Q: What does DFT (PBEsol) give for GeSi$_7$ [Amm2] (at 3 GPa)?
A: The cell length a is 3.824 Å, the b is 7.645 Å, the unit-cell parameter c is 10.80 Å, the crystallographic density D$_x$ is 2.832 g/cm3, the average nearest-neighbor distance is 2.333 Å and the shortest Si nearest-neighbour distance is 2.324 Å.

Q: What does SevenNet-l3i5+D3(BJ) (machine-learned potential) give for MgSn$_3$O$_4$ [Cm] (+1.2% uniaxial strain along [001]) (remark: doubtful: it relaxed to a cell whose proportions differ from the given one's by over 8%)?
A: The energy difference ΔE with respect to the unstrained lattice is -0.801 meV/atom and the applied uniaxial stress (σ > 0 for tension) is 0.271 GPa.

Task: estimate the GFN1-xTB (tight binding) result for In$_2$Ga$_3$N$_5$ [C2] (-3% uniaxial strain along [010], other dimensions held).
Answer: energy difference ΔE with respect to the unstrained lattice 5.409 meV/atom and applied uniaxial stress (σ > 0 for tension) -4.074 GPa

Task: estimate the DFT (PBE) result for B2 AlNi [Pm-3m].
Answer: crystallographic density D$_x$ 5.877 g/cm3, average nearest-neighbor distance 2.505 Å, cell length a 2.893 Å and average distance from the Al site to its 8 nearest neighbors 2.505 Å
Experimentally, it has a density of 5850 kg/m³ and a = 2.88 Å.

Task: estimate the DFT (PBE) result for BaSrTi$_2$O$_6$ [Cm] (+1.8% shear strain between [100] and [010]).
Answer: electron band mass 0.91 m_e

Q: What does rev-vdW-DF2 give for Zn2STe [P-4m2] (-0.75% biaxial strain in the (110) plane) (remark: without LO-TO splitting)?
A: The ω$_{max}$(Γ) is 260 cm⁻¹.

Q: What does DFT (PBEsol) give for a nanosheet of CrGeTe$_3$ (on the lattice of CrSiTe3) (remark: doubtful: the gap is so narrow that the bands may be crossed or inverted)?
A: The computed energy gap is 0.05 eV.

Task: estimate the PBE+D3(BJ) result for WSeTe [P$\bar{6}$m2].
Answer: cell length a 3.385 Å, unit-cell parameter c 13.28 Å, crystallographic density D$_x$ 9.839 g/cm3, average nearest-neighbor distance 2.633 Å, shortest W nearest-neighbour distance 2.557 Å and distance from W to its farthest first-shell neighbor 2.708 Å

Q: What does DFT (PBE) give for TaNbCo$_4$ [P$\bar{6}$m2] (remark: doubtful: it includes the strain energy of another functional's geometry)?
A: The formation energy per atom is -0.18 eV/atom.

Q: What does DFT (PBEsol) give for NaNi2 [Fd-3m] (remark: doubtful)?
A: The density of states within about 0.2 eV of the Fermi energy is 1.126 states/eV per atom and the maximum site-projected spin moment is 0.125 Bohr magnetons.

Task: estimate the r2SCAN+D4 result for Cs$_2$BaSi$_4$ [Ima2].
Answer: formation energy per atom -0.18 eV/atom

Task: estimate the DFT (PBE) result for Ni$_2$InSb [Pmn2$_1$].
Answer: computed energy gap 0.00 eV

Task: estimate the DFT (PBEsol) result for BiSb$_3$Se$_2$Te$_4$ [Cm] (+1.6% biaxial strain in the (001) plane).
Answer: cell length a 20.40 Å, b 4.274 Å, unit-cell parameter c 7.197 Å, crystallographic density D$_x$ 6.626 g/cm3, average nearest-neighbor distance 2.953 Å and shortest Se nearest-neighbour distance 2.826 Å

Q: What does revPBE+D3(BJ) give for rocksalt CdSe (started as rocksalt) (remark: doubtful)?
A: The density of states within about 0.4 eV of the Fermi energy is 0.153 states/eV per atom.

Q: What does PET-OMAD-S (machine-learned potential) give for cubic CsPbBr3 [Pm-3m] (+1.5% uniaxial strain along [110])?
A: The frequency of the lowest Γ-point optical mode (negative values denote imaginary frequencies) is -26.15 cm⁻¹.

Task: estimate the DFT (PBE) result for Li$_2$CoMn$_3$O$_8$ [R$\bar{3}$m] (+1% uniaxial strain along [11-20]).
Answer: cell length a 5.737 Å, unit-cell parameter c 14.11 Å, crystallographic density D$_x$ 4.499 g/cm3, average nearest-neighbor distance 1.930 Å, shortest O nearest-neighbour distance 1.922 Å and distance from O to its farthest first-shell neighbor 1.959 Å